First-principles data

When the MgPbSe2 (1 0 0) surface (C2/m) (16.2 Å thick film) is calculated with GGA-PBEsol, the conduction band minimum below the vacuum level is 3.5 eV.
When In2AlGa2P3S3 (Pmm2) is calculated with TASK, the electron band mass is 0.30 m0.
We ran r²SCAN on the Hf3Mn2Pd (1 1 0) surface (P4/mmm) (4.5 Å thick film) and found that its mean NN distance is 2.665 Å, its geometric slab thickness excluding atomic radii is 2.714 Å and its shortest interatomic distance is 2.635 Å.
We ran r²SCAN on a neutral Ta-on-V antisite (5-fold site) in Ta3V7Ge6 (P-62m) (32-atom cell) and found that its D(E) averaged from about 0.4 eV below to about 0.4 eV above EF is 0.613 states/eV per atom.
We ran HSE on v_S^{×} (site 2 of 3) in Cd5S4Se2Zn (Pmm2) (24-atom cell, chemical potentials of the pure elements) (remark: doubtful: it includes the strain energy of another functional's geometry) and found that its defect formation enthalpy ΔHf is 3.0 eV.
We ran r²SCAN on Cd substituting for Al in YPd2Al (P63/mmc) (1 in 8) and found that its substitutional energy is 0.9 eV.
When Pb_Sn in CaCuSn (Pnma) (on 1 of 8 sublattice sites) is calculated with r²SCAN, the substitutional energy is 0.3 eV.
We ran DFT-LDA on the IrScTi (10-10) surface (P-62m) (3.8 Å thick film) (remark: doubtful: it includes the strain energy of another functional's geometry) and found that its specific surface energy is 2.4 J m⁻².
When Cd_Sc in N4Sc3Ti (Pm-3m) (doped with 8.33% cadmium) is calculated with r²SCAN+rVV10, the D(E) averaged from about 0.4 eV below to about 0.4 eV above EF is 0.170 states/eV per atom.
When Ag2GeS3 (Cmc21) is calculated with PET-OMAD-S (machine-learned potential), the cell volume per atom is 22 Å³/atom. As measured, it has a volume of 22.06 Å³/atom (diffraction).
We ran SevenNet-0 (machine-learned potential) on the (100) surface of Ru2NiCuAl4 (I4mm) (10.0 Å film) and found that its specific surface energy is 1.5 J m⁻².
When Si_Ga in CGa6Ta10 (P-31m) (on 1 of 12 sublattice sites) is calculated with MACE-MPA-0 (machine-learned potential), the substitutional energy is -0.7 eV.
When the (110) surface of HfCrFeAl (F-43m) (8.6 Å film) is calculated with GGA-PBEsol (remark: doubtful), the net magnetic moment μ is 0.8 Bohr magnetons per atom.
We ran HSEsol on the chalcopyrite CGSe (1 1 0) surface (I-42d) (4.0 Å thick film) and found that its VBM depth below vacuum is 6.3 eV.
When the AlGa5Mg6 (0 0 1) surface (Immm) (19.2 Å thick film) is calculated with HSE, the calculated band gap Eg is 0.0 eV.
When Ge4Mo3Zr2 (P21/c) is calculated with PET-OMat-S (machine-learned potential), the cell volume per atom is 17 Å³/atom.